PBE+D3 gives InGaPSb (#31) (with the lattice vectors of InGaAsSb) a theoretical band gap of 0.0 eV.

PBEsol gives AlGaS₃ (#12) a density of 3.362 g/cm³, a mean distance to the nearest neighbour of 2.284 Å, a lattice constant a of 15.51 Å, a lattice constant b of 3.616 Å, a lattice constant c of 6.963 Å and a β of the conventional cell of 102.7 °.

PBEsol predicts that HfTi5N6 (C2/m) (+1.6% uniaxial strain along [100]) has a longest distance from N to its first shell of neighbours of 2.186 Å and a mean transverse strain of -0.366 %.

GFN1-xTB (tight binding) gives a free-standing 2D crystal of WMoSe₄ (uniaxially strained in-plane by +1.5%, normal to a shortest lattice vector) a lowest optical phonon at the zone centre (negative if imaginary) of 87.94 cm⁻¹.

HSE06@PBE gives a free-standing 2D crystal of BiSb₃Se₆ an ionization potential of 5.7 eV.

PBEsol gives In3P2As (P3m1) a formation energy of -0.2 eV/atom.

vdW-DF-cx gives Nb (#229) (pressurized to 6 GPa) a volume of 17 Å³/atom. As measured, Nb (Im-3m) at ambient pressure has a volume of 17.98 Å³/atom (diffraction).

PBE gives MnFe₃ (#12) (uniaxially strained by +3% along [001]) a volume of 11 Å³/atom.

r2SCAN predicts that GaAl₂PAs₂ (#156) (uniaxially strained by -0.75% along [0001]) has a volume of 22 Å³/atom.

r2SCAN+D3(BJ) predicts that LiAgIn₂Te₄ (#82) has a volume of 33 Å³/atom.

Buckingham (force field) gives brookite TiO₂ ((001)-plane biaxial strain: -0.5%) an energy relative to the unstrained cell of 0.474 meV/atom and a mean in-plane stress, positive in tension of -1.458 GPa.

PBE gives CoCuAl (#74) a density of states within about 0.2 eV of the Fermi level of 0.571 states/eV per atom, a spin polarisation near the Fermi level of -21.87 % and a largest spin moment on one atom of 0.981 μB.

r2SCAN gives HfSiC₂ (#160) (remark: doubtful: it includes the strain energy of another functional's geometry) a formation energy of -0.1 eV/atom.

PBE gives tetragonal BaTiO₃ (#99) a volume of 13 Å³/atom. Experiment gives it a volume of 12.86 Å³/atom (diffraction).

PBEsol predicts that ZrNbN2 (P4/mmm) (-1.2% biaxial strain in the (110) plane) has a density of states within about 0.2 eV of the Fermi level of 0.445 states/eV per atom and a mean Fermi velocity of 8.226 10⁵ m/s.

LDA gives Hf₃ZrO₈ (#38) a theoretical smallest direct gap of 4.357 eV.

r2SCAN gives CdPbSSe (#160) ((101̄0)-plane biaxial strain: -2%) a theoretical band gap of 0.7 eV.

HSE06@PBE gives Ruddlesden–Popper Li₂SrNb₂O₇ (#63) ((001)-plane biaxial strain: +1.5%) a theoretical band gap of 3.7 eV.

PBE+D3(BJ) gives CuGaCl₄ (#10) a theoretical band gap of 0.7 eV.

MACE-MPA-0 (machine-learned potential) gives Al₂CS (#160) a lowest optical phonon at the zone centre (negative if imaginary) of 146.5 cm⁻¹.

PBE predicts that Pb₃ZrTi₂O₉ (#99) ((100)-plane biaxial strain: +2.4%) has an energy relative to the unstrained cell of 5.309 meV/atom and a mean in-plane stress, positive in tension of 2.360 GPa.

PBE gives ZnSiPAs (#24) a density of 3.990 g/cm³, a mean distance to the nearest neighbour of 2.339 Å, a lattice constant a of 5.518 Å, a lattice constant b of 5.565 Å, a lattice constant c of 10.81 Å and a mean distance from the Si site to its 4 nearest neighbours of 2.332 Å.

MS2 gives NiO (R-3m) an electron effective mass of 1.01 m_e.

PBE0 predicts that Rb2NiTe2 (Immm) (+2% uniaxial strain along [010], other dimensions held) has a theoretical smallest direct gap of 2.896 eV.

PBEsol predicts that SrCaHg₄Bi₄ (#10) has a density of 10.61 g/cm³, a mean distance to the nearest neighbour of 3.181 Å, a lattice constant a of 6.498 Å, a lattice constant b of 5.265 Å, a lattice constant c of 8.369 Å and a β of the conventional cell of 105.1 °.

MACE-MPA-0 (machine-learned potential) gives Ba₂TiNbO₆ (#123) a shear modulus (Hill average) of 87.56 GPa, a Young's modulus (Hill average) of 221.7 GPa, an elastic constant C11 of 285.7 GPa, an elastic constant C12 of 96.83 GPa, an elastic constant C13 of 98.69 GPa and an elastic constant C33 of 263.1 GPa.

HSE06@PBE gives SnS2 (Fd-3m) (+2.25% biaxial strain in the (001) plane, other dimensions held) a theoretical band gap of 2.0 eV. Experiment gives unstrained SnS2 (P-3m1) a band gap of 2.34 eV (indirect absorption edge at 5-300 K).

r2SCAN gives cubic CaVO₃ (#221) (pressurized to 9 GPa) a volume of 10 Å³/atom.

PBEsol predicts that layered Li2MnO3 (C2/m) (remark: not the ground state) has a lattice constant a of 4.894 Å, a lattice constant b of 8.465 Å, a lattice constant c of 4.979 Å, a density of 3.988 g/cm³, a mean distance to the nearest neighbour of 1.935 Å and a β of the conventional cell of 109.4 °. Experimentally, Li2MnO3 (C2/m) has a = 4.926, b = 8.512, c = 5.022 Å (monoclinic layered, powder XRD, on the paper's own axes) and a density of 3.9 g/cm³ (monoclinic).

MACE-MPA-0 (machine-learned potential) predicts that TaNb₂MoCo₈ (#115) (remark: without LO-TO splitting) has a highest zone-center phonon of 319 cm-1.

PBEsol gives Nb₃VC₂N₂ (#8) a density of states within about 0.2 eV of the Fermi level of 0.570 states/eV per atom.

PET-OMat-S (machine-learned potential) gives Sn3Si2 (R3m) a lowest optical phonon at the zone centre (negative if imaginary) of 24.49 cm⁻¹.